Computed values

r²SCAN+rVV10 gives SrCdBiI in R-3m a number of electrons in occupied 4d states per Cd atom of 10, a normalized first moment of the occupied Cd 4d projected density of states about the VBM of -8.95 eV, a number of electrons in occupied 6s states per Bi atom of 1.9, a normalized first moment of the occupied Bi 6s projected density of states about the VBM of -10.78 eV, a number of electrons in occupied 6p states per Bi atom of 4.7 and a normalized first moment of the occupied Bi 6p projected density of states about the VBM of -2.03 eV. r2SCAN gives Sr3Mg2In7 in R-3m an imaginary dielectric function ε2 (interband only) at 0.5 eV of 103, an imaginary dielectric function ε2 (interband only) at 0.75 eV of 57, an imaginary dielectric function ε2 (interband only) at 1 eV of 37, an imaginary dielectric function ε2 (interband only) at 1.25 eV of 32, an imaginary dielectric function ε2 (interband only) at 1.5 eV of 24 and an imaginary dielectric function ε2 (interband only) at 2 eV of 18. r2SCAN predicts that CuNpSe2 in P21/c has an atomic volume of 22.3 Å^3/atom. In the lab, it shows a volume of 21.90 Å³/atom (100 K, diffraction). r2SCAN gives CsLiOs2O8 (cesium lithium osmium oxide) in C2/m a me* (3° from [100]) of 4.1 m0, an electron mass parallel to the b-axis of 5.8 m0 and an electron mass 3° off the ab-plane normal of 25 m0.